First-principles data

[PBEsol] chalcopyrite copper gallium telluride (I-42d), temperature: 300: κ_lat,c (300 K, BTE, PBEsol) = 12.89 W m⁻¹ K⁻¹ [experiment: thermal conductivity 5.5 W/(m K) (polycrystal, 97% dense, 300 K, absolute steady-state method)]
[PBEsol] ε-FeSi (P213), temperature: 300: κ_lat,c (300 K, BTE, PBEsol) = 23.44 W m⁻¹ K⁻¹ [experiment: thermal conductivity 10 W/(m K) (298 K)]
[PBEsol] beta-NaFeO2-type magnesium silicon nitride, temperature: 300: κ_lat,c (300 K, BTE, PBEsol) = 54.26 W m⁻¹ K⁻¹ [experiment: thermal conductivity 23 W/(m K) (polycrystal, 300 K)]
[PBEsol] chalcopyrite magnesium germanium arsenide, temperature: 300: κ_lat,c (300 K, BTE, PBEsol) = 9.51 W m⁻¹ K⁻¹
[PBEsol] stillwellite-type BaBAsO5, temperature: 300: κ_lat,c (300 K, BTE, PBEsol) = 2.58 W m⁻¹ K⁻¹
[PBEsol] SnGe4Te4Se (R3m), temperature: 300: κ_lat,c (300 K, BTE, PBEsol) = 1.95 W m⁻¹ K⁻¹
[PBEsol] Ag2AlBS4 (I-4), temperature: 300: κ_lat,c (300 K, BTE, PBEsol) = 1.13 W m⁻¹ K⁻¹
[PBEsol] MgZn2P2 (P-3m1), temperature: 300: κ_lat,c (300 K, BTE, PBEsol) = 2.93 W m⁻¹ K⁻¹
[PBEsol] rock salt magnesium selenide, temperature: 300: κ_lat,c (300 K, BTE, PBEsol) = 10.97 W m⁻¹ K⁻¹
[PBEsol] Ba2SnS4 (P21/c), temperature: 300: κ_lat,c (300 K, BTE, PBEsol) = 0.61 W m⁻¹ K⁻¹
[PBEsol] zircon lutetium orthovanadate, temperature: 300: κ_lat,c (300 K, BTE, PBEsol) = 7.06 W m⁻¹ K⁻¹ [experiment: thermal conductivity 9.77 W/(m K) (zircon type, along c)]
[PBEsol] Ag2GaAlS4 (I-4), temperature: 300: κ_lat,c (300 K, BTE, PBEsol) = 0.88 W m⁻¹ K⁻¹
[PBEsol] chalcopyrite zinc silicon arsenide, temperature: 300: κ_lat,c (300 K, BTE, PBEsol) = 17.52 W m⁻¹ K⁻¹ [experiment: thermal conductivity 14 W/(m K) (298 K)]
[PBEsol] MgZnO2 (P3m1), temperature: 300: κ_lat,c (300 K, BTE, PBEsol) = 32.31 W m⁻¹ K⁻¹
[PBEsol] MgGa2SiN4 (I-42m), temperature: 300: κ_lat,c (300 K, BTE, PBEsol) = 73.60 W m⁻¹ K⁻¹
[PBEsol] BeRh2O4 (Pnma), temperature: 300: κ_lat,c (300 K, BTE, PBEsol) = 62.71 W m⁻¹ K⁻¹